First-principles data

SiO2 [Cc] was studied in GGA-PBE, where its mean atomic volume equals 15.8 Å³ per atom. Experimentally, it has a volume of 14.74 Å³/atom (diffraction). Within GGA-PBE, TmY2Co13C2 [P6/mmm] is found to have a formation enthalpy of -0.15 eV/atom. WSeO6 [P4mm] was studied in SevenNet-l3i5 (machine-learned potential), where its arithmetic mean of the Voigt and Reuss shear moduli equals 52.19 GPa, its VRH Young's modulus equals 130.1 GPa, its maximum phonon frequency at Γ (simulation cell) equals 962.2 cm^-1, its VRH Poisson's ratio equals 0.246, its isotropic aggregate VP equals 5.314 km s⁻¹ and its polycrystalline transverse sound velocity equals 3.084 km s⁻¹. Within rev-vdW-DF2, NiAsSe3 [C2/m] (-3.6% biaxial strain in the (001) plane) is found to have a mean atomic volume of 20.6 Å³ per atom. AlGaInN3 [P3m1] was studied in r2SCAN+D3(BJ), where its calculated minimum direct band gap equals 0.837 eV. Within GFN1-xTB (tight binding), W3NbS5Se3 [Pm] is found to have a mean density of states in a window of roughly ±0.4 eV centred on EF of 0.364 states/eV per atom. Sc2In2AlGaN6 [Pm] (+1% biaxial strain in the (010) plane) was studied in GGA-PBE, where its ΔE vs. the undeformed cell equals 2.670 meV atom⁻¹ and its average in-plane normal stress (+ tensile, − compressive) equals 3.935 GPa. A sheet of Bi2SSeTe (-1.5% biaxial strain in its plane) was studied in GGA-PBEsol, where its mean NN distance equals 2.867 Å, its vertical height h between the lowest and highest atoms equals 7.254 Å, its minimum first-shell distance around Te equals 3.195 Å and its largest Te–ligand distance in the first coordination shell equals 3.195 Å. Ti2WHfO8 [Pm] was studied in r²SCAN, where its mean atomic volume equals 11.2 Å³ per atom. Within r²SCAN, WC-type NbN [P-6m2] (at 12 GPa) is found to have a mean density of states in a window of roughly ±0.2 eV centred on EF of 0.089 states/eV per atom. Within SevenNet-l3i5 (machine-learned potential), GaTlCu2S4 [I-4] is found to have a mean atomic volume of 21.0 Å³ per atom. Within r²SCAN, matlockite-type SrFBr [P4/nmm] (uniaxial [110] strain of -3%) (remark: doubtful) is found to have an orientationally averaged effective hole mass (harmonic average) of 4.263 m0. Within GGA-PBE, PbGe2SiS5 [Cm] is found to have a formation enthalpy of -0.26 eV/atom. Hg3Cd3S4Se2 [P3m1] was studied in Stillinger-Weber (force field), where its mean atomic volume equals 25.9 Å³ per atom. Al3InP4 [Amm2] (+2.25% uniaxial strain along [100]) was studied in GW (G₀W₀@PBEsol), where its calculated minimum direct band gap equals 2.155 eV. Within PBE+D3(BJ), TeF4 [P212121] ([001]–[010] shear strain: +4.5%) is found to have a mean NN distance of 1.961 Å, a minimum first-shell distance around Te of 1.882 Å and a largest Te–ligand distance in the first coordination shell of 2.221 Å. Within PBE0@PBE, Al2Ga5InN8 [I-4m2] ((001) plane strained biaxially by +1%) is found to have a calculated band gap Eg of 3.50 eV. Within GGA-PBEsol, ordered Na0.5Li2.5P [P3m1] is found to have a bulk modulus B of 37 GPa. Al2GaInSb4 [P-4m2] was studied in GGA-PBE, where its arithmetic mean of the Voigt and Reuss shear moduli equals 26.10 GPa, its VRH Young's modulus equals 65.62 GPa, its elastic stiffness constant C11 equals 84.80 GPa, its elastic stiffness constant C12 equals 17.80 GPa and its elastic stiffness constant C13 equals 32.72 GPa. ilmenite-type MgGeO3 [R-3] (-0.75% uniaxial strain along [11-20]) was studied in rigid-ion Morse (force field), where its mean atomic volume equals 9.9 Å³ per atom. When unstrained MgGeO3 (R-3) is measured, the volume is 9.67 Å³/atom (diffraction). Ta2TiC3 [P-3m1] (on the lattice of Hf2TiC3) was studied in optB88-vdW, where its mean density of states in a window of roughly ±0.2 eV centred on EF equals 0.346 states/eV per atom. SrPd2AsBi [I4mm] was studied in DFT-LDA (remark: doubtful: it includes the strain energy of another functional's geometry), where its formation enthalpy equals -0.66 eV/atom. Within GGA-PBE, a 2D slab of PbCr2GeI2 (strained +1.5% along both in-plane axes) is found to have a highest spin moment of any atom of 3.931 Bohr magnetons, a ΔE vs. the undeformed cell of 1.518 meV atom⁻¹ and a mean in-plane 2D stress (positive = tensile) of 0.893 N/m. Within TPSS, Ta2NiBa3O9 [P-3m1] is found to have a magnetic moment of 0.14 μB per atom.